DFT results

formula  symmetry  system  measured  method  remark  result
monoclinic hafnium oxide  P21/c, monoclinic  -  highest zone-centre phonon 774 cm⁻¹ (monoclinic, highest Raman-active mode, Raman spectroscopy)  DFT-PBEsol  without LO-TO splitting  highest zone-center phonon 768 cm⁻¹
VO2(B)  C2/m  -  density 4.05 g/cm³ (VO2(B)), a = 12.093, b = 3.702, c = 6.433 Å (on the paper's own axes)  DFT-PBEsol  -  density 4.145 g/cm³; mean distance to the nearest neighbour 1.805 Å; lattice constant a 11.88 Å; lattice constant b 3.703 Å; lattice constant c 6.320 Å; β of the conventional cell 107.0 °
rhombohedral BInPSb  R3m, rhombohedral  -  -  optB88-vdW  without LO-TO splitting  highest zone-center phonon 662 cm⁻¹
HfW3C2  P63/mmc  +1% biaxial strain in the (0001) plane  -  WC  -  volume 13.4 Å³ per atom
Nb2WMoS8  Pmm2  -  -  PBE+D3(BJ)  -  lattice constant a 3.233 Å; lattice constant b 11.94 Å; lattice constant c 5.611 Å; density 5.535 g/cm³; mean distance to the nearest neighbour 2.418 Å; shortest distance from S to its first shell of neighbours 2.410 Å
Ruddlesden-Popper Ba2SnO4  I4/mmm  -3.6% biaxial strain in the (001) plane  -  DFT-PBE  -  strain normal to the (001) plane 2.799 %
rhombohedral MgSnN2 (magnesium tin nitride)  R3m, rhombohedral  -  -  MACE-MPA-0 (machine-learned potential)  -  bulk modulus 129 GPa
stannite copper zinc germanium sulfide  -  on the lattice of Cu2ZnSnS4  -  DFT-PBEsol  -  bulk modulus 62 GPa
CeLaCo2Si2  P4mm  -  -  DFT-r2SCAN  doubtful: it includes the strain energy of another functional's geometry  formation energy -0.64 eV per atom
monoclinic HfN2Nb  C2/m, monoclinic  -  -  AM05  -  density of states within about 0.4 eV of the Fermi level 0.333 states/eV per atom
cubic CsO6Os2  Fd-3m, cubic  -1.5% biaxial strain in the (001) plane  -  DFT-PBE  -  volume 14.6 Å³ per atom
cubic perovskite CaO3V  -  at 9 GPa  -  DFT-r2SCAN  -  volume 10.4 Å³ per atom
Mg2C  Fm-3m  -  bulk modulus 87 GPa (cubic)  PET-MAD-S 1.6 (machine-learned potential)  -  bulk modulus 91 GPa
orthorhombic CdIn  Cmmm, orthorhombic  -  -  rev-vdW-DF2  -  volume 24.6 Å³ per atom
gamma-lithium aluminate  -  +1.6% biaxial strain in the (001) plane, other dimensions held  -  rigid-ion Morse (force field)  -  energy relative to the unstrained cell 3.669 meV/atom; mean in-plane stress, positive in tension 3.556 GPa
CuAu-ordered copper indium sulfide  -  +1% uniaxial strain along [100]  -  DFT-PBEsol  -  energy relative to the unstrained cell 0.455 meV/atom; uniaxial stress, positive in tension 0.787 GPa
tetragonal CdMg2O4Zn  P4/mmm, tetragonal  -1.5% biaxial strain in the (100) plane  -  WC  -  volume 10.5 Å³ per atom
W2Se3Te  -  sheet, -1.5% uniaxial strain in its plane, at right angles to a shortest lattice vector  -  DFT-PBEsol  doubtful  electron affinity 3.73 eV
HfSSe  -  2D sheet, +2.25% biaxial strain in its plane  -  PET-MAD-S 1.6 (machine-learned potential)  -  lowest optical phonon at the zone centre (negative if imaginary) 113.5 cm⁻¹
monoclinic O9Pb3Ti2Zr  Pm, monoclinic  -  -  DFT-r2SCAN  -  calculated band gap 2.39 eV
Na2In2S3  C2/m  -  -  PBE0@PBE  -  calculated band gap 2.78 eV
wurtzite MgO  P63mc  on the lattice of ZnO  unstrained MgO (magnesia, Fm-3m): band gap 7.8 eV  B3LYP  -  calculated smallest direct gap 5.841 eV
orthorhombic Ge2HfO8Zr  Pmmm, orthorhombic  +2% biaxial strain in the (001) plane  -  DFT-PBE  -  calculated smallest direct gap 0.652 eV
pyrochlore indium germanate  -  +1% biaxial strain in the (110) plane  unstrained In2Ge2O7 (C2/m): volume 12.73 Å³/atom (300 K, diffraction)  DFT-PBE  -  volume 11.1 Å³ per atom
monoclinic Au2CoCuSn4  P2/m, monoclinic  -0.75% uniaxial strain along [001]  -  DFT-PBEsol  -  calculated band gap 0.00 eV
tetragonal CGe3  P-4m2, tetragonal  -2% uniaxial strain along [100]  -  DFT-PBE  -  calculated band gap 0.00 eV
TiNiSi2  P4/mmm  +3% biaxial strain in the (001) plane, other dimensions held  -  DFT-r2SCAN  -  density of states within about 0.2 eV of the Fermi level 0.461 states/eV per atom; energy relative to the unstrained cell 24.67 meV/atom; mean in-plane stress, positive in tension 9.906 GPa
SiNiGe  P63/mmc  -  -  SevenNet-l3i5 (machine-learned potential)  -  lowest optical phonon at the zone centre (negative if imaginary) -150.9 cm⁻¹
rhombohedral Nb2O8Sr3  R-3m, rhombohedral  -  -  PET-MAD-S 1.6 (machine-learned potential)  -  lowest optical phonon at the zone centre (negative if imaginary) -98.53 cm⁻¹
tetragonal OPbS  P4/nmm, tetragonal  on the lattice of MoOS  -  DFT (LDA)  -  density of states within about 0.2 eV of the Fermi level 0.537 states/eV per atom
Hg5Se4Te  I-4m2  -  -  Stillinger-Weber (force field)  -  volume 29.2 Å³ per atom
orthorhombic GeSeSnTe  Pmn21, orthorhombic  +1% uniaxial strain along [001]  -  optB88-vdW  -  volume 30.3 Å³ per atom